Calculated properties

compound	symmetry	case	method	result
Os2ZrSc	Fm-3m, No. 225	(331)-oriented surface	DFT-r2SCAN	workfunction 3.96 eV
GaCo3Zr2	P6_3/mmc, No. 194	-	DFT-r2SCAN	largest local moment 1.57 μB; net magnetization 0.00 T; absolute value of the spin polarization at EF 0.00 %; energy of the lowest non-ferromagnetic order relative to the ferromagnetic state -17 meV per magnetic atom
Ga2Fe5Si	P4/mmm, No. 123	-	DFT-r2SCAN	largest local moment 2.84 μB; net magnetization 1.40 T; absolute value of the spin polarization at EF 49 %; energy of the lowest non-ferromagnetic order relative to the ferromagnetic state 9 meV per magnetic atom
ordered Sn0.25Ge0.75Te	R3m, No. 160	interstitial H atom (H_i)	the study of a defect (r²SCAN+rVV10, against HSE06's band edges)	defect formation energy at mid-gap under the most favorable growth conditions 1.37 eV
Hg2CuBS4	I-4, No. 82	-	DFT-HSE06	calculated Eg^dir 1.25 eV; calculated band gap with SOC 1.26 eV
GaCd2AgSe2S2	Cm, No. 8	neutral Cd vacancy (V_Cd)	r²SCAN+rVV10	net magnetic moment of the vacancy supercell relative to the pristine supercell 0.33 μB
Mg6SiO8	Fm-3m, No. 225	-	a hybrid's calculation of manganese's light (HSE06 ΔSCF on r²SCAN+U's structure, scaled to measurement)	photon energy of Mn(II) emission 1.583 eV
AuGeSe	Pbcn	-	r²SCAN+D4	heat of formation -0.20 eV per atom